compound	symmetry	case	method	remark	result	experimental value
rhombohedral Gd3YO6	#148	lutetium at the yttrium position (site 2 of 2), substituted fraction x = 1/4	r²SCAN	-	substitution energy E_sub 0.02 eV	-
Pb2SeTe	P2/m	(110) surface, 3.8 Å film	HSE	-	theoretical lowest direct bandgap 0.850 eV	bulk PbSe0.5Te0.5 (alloy, Fm-3m): band gap 0.3 eV (300 K, optical gap)
rhombohedral ZnAlAsSe	#160	-	TASK	-	CBM effective mass 0.19 m_0	-
hexagonal La3Rh2PtSn3	#189	(10-10) surface, 12.9 Å slab	r²SCAN	-	surface energy γ 1.08 J/m^2	-
trigonal Hf4In2BN	#164	-	GGA-PBEsol	-	frequency of the lowest Γ-point optical mode (negative values denote imaginary frequencies) 46.92 cm-1	-
tetragonal CsAgCdTe2	#119	-	OFR2	doubtful: it includes the strain energy of another functional's geometry	formation energy per atom -0.65 eV/atom	-
orthorhombic CsH2I	#59	chlorine at the iodine position, substituted fraction x = 1/8	HSE06+SOC	-	theoretical largest energy gap near the Fermi level 5.142 eV; theoretical electronic gap between occupied and empty levels 5.142 eV	-
tetragonal TiNb2Cu	#99	(110) surface, 9.2 Å slab	LDA	-	D(E) averaged from about 0.2 eV below to about 0.2 eV above EF 1.098 states/eV per atom	-
Sr3AgIn	-	(001) film, about 11 Å thick ({110} on the underlying tetragonal axes), with Sn for the outermost In	vdW-DF-C09	-	theoretical band gap 0.00 eV	-
trigonal HfZrPtSe6	#156	neutral platinum antisite on the hafnium site, 36-atom supercell	r²SCAN+rVV10	-	average outward relaxation of the first-neighbor shell around the defect -0.097 angstrom; maximum atomic displacement in the host lattice 0.108 angstrom	-
monoclinic Sc2AgGa2	#12	(010) surface, 6.3 Å slab	LDA	doubtful: it includes the strain energy of another functional's geometry	surface energy γ 1.65 J/m^2	-
cubic IrSn2	#225	-	HSE03	-	D(E) averaged from about 0.4 eV below to about 0.4 eV above EF 0.374 states/eV per atom	-
orthorhombic TaMnNiRh5	#47	-	MACE-MPA-0 (machine-learned potential)	-	speed of sound (shear waves, polycrystal) 3.120 km/s; Debye temperature (elastic) 427.9 K	-
zinc-blende BeS	-	bismuth at the beryllium position, with 12.5% bismuth	r²SCAN	-	cell parameter a 5.105 angstrom; average bond length at the dopant site (4 nearest neighbors) 2.571 angstrom; relative change in volume per atom 14.97 %	-
B1 CdO	-	arsenic at the oxygen position, substituted fraction x = 1/16	HSE	-	substitution energy E_sub 4.91 eV	-
SrCuGaN	P4/nmm	(100) surface, 3.7 Å film	HSE	-	theoretical band gap 0.00 eV	-